compound  space group  measured  functional  volume [Å³/atom]
dithallium telluride (Tl₂Te)  P3̄m1  Tl2Te (C2/c): volume = 32.68 Å³/atom (293 K, diffraction)  r²SCAN+rVV10  34.5
W₉S₁₆  Cmcm  -  r²SCAN+rVV10  18.9
Rb₂ThO₃  C2/m  -  r²SCAN+rVV10  19.9
AgTaF8  P-1  -  r²SCAN+rVV10  16.9